First-principles data

We ran r²SCAN on rhombohedral SrCdHf<sub>2</sub>O<sub>6</sub> in R3 and found that its net spin moment is 0.00 μB per atom.
We ran r²SCAN on monoclinic MnHfN<sub>2</sub> in P2/c and found that its calculated minimum direct band gap is 1.23 eV.
We ran r2SCAN+U on LaCrO3 in Im-3 and found that its formation energy from the elements is -3.18 eV atom⁻¹. Measurements on LaCrO3 (Pnma) find a formation enthalpy of -1536 kJ/mol (298.15 K, from solid-state cell emf measured at 875-1175 K).
We ran optB86b-vdW on monoclinic Pd<sub>3</sub>Se<sub>4</sub>Cl<sub>2</sub> in C2/m and found that its mass density is 5.94 g/cc and its energy relative to competing phases is 42 meV per atom.